## NiAs-type PtSn (P63/mmc), +1.2% shear strain between [11-20] and [1-100]
r2SCAN results
DOS within ~0.2 eV of E_F: 0.351 states/eV per atom
average Fermi velocity: 10.14 10⁵ m/s
strain energy E_s: 0.199 meV per atom
τ_shear: 0.278 GPa

## TiWO5 (Pmc21, No. 26), uniaxial [100] strain of -0.75%
PBEsol results
maximum distance from O to its first-shell neighbors: 1.878 Å
mean lateral strain ε_lat: 0.131 %

## Cu2HgSiSeTe3 (Cm)
r2SCAN results
calculated VBM–CBM gap: 0.15 eV

## ScTiRu (P-62m, No. 189)
PBEsol results
DOS within ~0.2 eV of E_F: 1.163 states/eV per atom

## MnFe7 (Fm-3m, No. 225)
PBEsol results
remark: doubtful: a reported test of magnetic order or of stability may not show what is said of it
net magnetization: 0.19 Bohr magnetons per atom

## TiIrCuIn (F-43m), +1.6% biaxial strain in the (111) plane, other dimensions held
PBEsol results
DOS within ~0.2 eV of E_F: 0.869 states/eV per atom
average Fermi velocity: 2.806 10⁵ m/s
strain energy E_s: 9.021 meV per atom
average in-plane stress (σ_xx + σ_yy)/2 (tensile > 0): 5.867 GPa

## FeCo4Pt (P6/mmm, No. 191), +4.5% [0001]/[11-20] shear strain
PBEsol+SOC results
net magnetization: 1.64 Bohr magnetons per atom

## pyrochlore-type lanthanum zirconate, +2% (001) biaxial strain, out-of-plane dimension fixed
PBEsol results
conduction-band effective mass: 0.96 m₀

## NbCrF6 (P4/mmm, No. 123), keeping the NbMoF6 lattice
PBEsol+DMFT results
highest long-lived on-site d-electron moment in the paramagnetic (PM) phase: 3.918 μB
largest instantaneous d-electron local moment: 3.947 μB

## Ru2CoPt4Ag (P4/mmm, No. 123)
PET-OMat-S (machine-learned potential) results
K_0: 212 GPa

## enstatite (magnesium metasilicate), +4.5% [010]/[001] shear strain
PET-OMat-S (machine-learned potential) results
strain energy E_s: 4.713 meV per atom
τ_shear: 3.112 GPa

## chalcopyrite AgGaSe2 (I-42d), +3.38% shear strain between [001] and [110]
PET-OMat-S+D3(BJ) (machine-learned potential) results
strain energy E_s: 1.667 meV per atom
τ_shear: 0.614 GPa

## FePd3B4 (Pmm2, No. 25), 120-degree spiral spin configuration
LDA results
net magnetization: 0.00 Bohr magnetons per atom

## Ti5CrMn6 (Immm, No. 71), uniaxial [010] strain of +3%
r2SCAN results
mean atomic volume: 12.8 Å³/atom

## Y5Cu4Al (P4/mmm, No. 123), keeping the Sc5Cu4Al lattice
r2SCAN+SOC results
calculated VBM–CBM gap: 0.00 eV

## AgAlFBr3 (P1, No. 1)
PBEsol results
E_form: -1.37 eV per atom

## thortveitite-type indium disilicate, pressurized to 3 GPa
LDA results
remark: doubtful
harmonic mean of the directional hole effective masses: 2.127 m₀

## ordered Ti0.5Hf0.5SnS4 (P2/m, No. 10)
rev-vdW-DF2 results
E_form: -0.99 eV per atom

## MgC2 (magnesium acetylide) (P42/mnm, No. 136), (110) in-plane biaxial strain of +1.5%
evGW@r2SCAN results
calculated direct gap E_g,dir: 5.710 eV

## In3Ga2P2As3 (Imm2)
TPSSh results
calculated VBM–CBM gap: 0.83 eV

## MgCdPbHgSe4 (I-4, No. 82), pressurized to 3 GPa
HSE06 results
lattice parameter a: 6.162 Å
lattice parameter c: 12.28 Å
density: 6.128 g/cm3
avg. NN distance r_NN: 2.604 Å
minimum distance from Se to its nearest neighbors: 2.536 Å
maximum distance from Se to its first-shell neighbors: 2.885 Å

## Nb3Au2 (I4/mmm)
PBEsol results
mean atomic volume: 17.2 Å³/atom
experiment: volume = 17.34 Å³/atom (diffraction)

## AgPt (P4/mmm, No. 123)
PBEsol results
optical reflectance for 589 nm light: 66.62 %
n at 589 nm: 1.988
extinction coefficient k at 589 nm: 3.860
n at 193 nm: 1.342
extinction coefficient k at 193 nm: 1.429

## ScPd2Ga4 (R-3m), -1% uniaxial strain along [11-20]
PBEsol results
DOS within ~0.2 eV of E_F: 0.335 states/eV per atom
strain energy E_s: 0.586 meV per atom
uniaxial stress (tension positive): -1.136 GPa